Simulation summary

| compound | symmetry | system | theory | remark | result | experiment |
|---|---|---|---|---|---|---|
| Ag2RuZr | I4/mmm, no. 139 | - | r²SCAN | - | lowest optical-branch frequency at the BZ center (negative for an imaginary mode) 114.1 1/cm; phonon contribution to the basal-plane electrical resistivity at 300 K 27.75 μΩ·cm; ρ_ph(300 K) along c 12.21 μΩ·cm; EPC constant λ 0.206; mean free path l_e of conduction electrons at 300 K 11.87 nm | - |
| Ge6SiC | R3m, no. 160 | uniaxially strained by -0.5% along [0001] | HISS | - | theoretical bandgap energy 0.00 eV | - |
| Cd2SeS | Cmmm | - | r²SCAN | - | highest Γ-point phonon frequency of the simulation cell 293.3 1/cm; formation energy referenced to the P42/mnm phases of CdS and CdSe 2.545 meV atom⁻¹ | - |
| Ga2In2N3Sb | R3m, no. 160 | 16 GPa | r²SCAN | doubtful: the cell may not be fully relaxed | lattice constant a 3.240 Å; cell length c 39.97 Å | - |
| Tl2O6BrCl | R3m, no. 160 | - | r²SCAN | - | static ε_r 16.8 | - |
| Pt2Nb | Fd-3m, no. 227 | - | GGA-PBEsol | - | lowest optical-branch frequency at the BZ center (negative for an imaginary mode) -67.96 1/cm | - |
| Sc3As2S | P-3m1 | +1.2% biaxial strain in the (0001) plane | PET-OMAD-S (machine-learned potential) | - | strain energy 2.441 meV atom⁻¹; average in-plane stress (tensile positive) 1.723 GPa | - |
| I8BrCl3 | P1 | - | r²SCAN+D3(BJ) | - | lattice constant a 7.223 Å; unit cell dimension b 7.298 Å; cell length c 9.599 Å; ρ_calc 4.107 g/cm3; average nearest-neighbor distance 2.659 Å; shortest bond length from I to its first coordination sphere 2.403 Å | - |
| TiWTa | Amm2, no. 38 | - | SG4 | doubtful: it includes the strain energy of another functional's geometry | E_form -0.01 eV atom⁻¹ | - |
| HgCd2Be2Se5 | R3m, no. 160 | - | r²SCAN | - | lowest optical-branch frequency at the BZ center (negative for an imaginary mode) 14.20 1/cm | - |
| Cu3Ag | Cmmm, no. 65 | - | GGA-PBEsol | - | bulk resistivity at room temperature 2.2 μΩ·cm | - |
| CaCsP | P4/nmm, no. 129 | 8 GPa | WC | - | theoretical bandgap energy 1.29 eV | - |
| NiAu2Zn3 | P4/mmm | - | r²SCAN | - | lattice constant a 2.988 Å; cell length c 9.594 Å; ρ_calc 12.58 g/cm3; average nearest-neighbor distance 2.612 Å | - |
| ZnTe | F-43m, no. 216 | uniaxially strained by +1.2% along [001] | PBEsol on HSE06 bands+SOC | - | direction-averaged μ_e at 300 K 1229 cm² V⁻¹ s⁻¹; μ_e along the stress axis at 300 K 1225 cm² V⁻¹ s⁻¹; average electron mobility perpendicular to the stress at 300 K 1231 cm² V⁻¹ s⁻¹; μ_p at 300 K (isotropic average) 151.0 cm² V⁻¹ s⁻¹; hole mobility along the stress direction at 300 K 134.6 cm² V⁻¹ s⁻¹; μ_p (⊥ stress, avg., 300 K) 159.2 cm² V⁻¹ s⁻¹ | ZnTe (F-43m): hole mobility = 0.01 m²/(V s) (300 K, p-type); unstrained ZnTe (F-43m): electron mobility = 340 cm²/(V s) (298 K) |
| SnSeTe | P63mc, no. 186 | fixed TiSeTe cell | rVV10 | without LO-TO splitting | highest Γ-point phonon frequency 199 1/cm | - |
| purple gold (Al2Au) | - | - | r²SCAN | - | lowest optical-branch frequency at the BZ center (negative for an imaginary mode) 230.3 1/cm | - |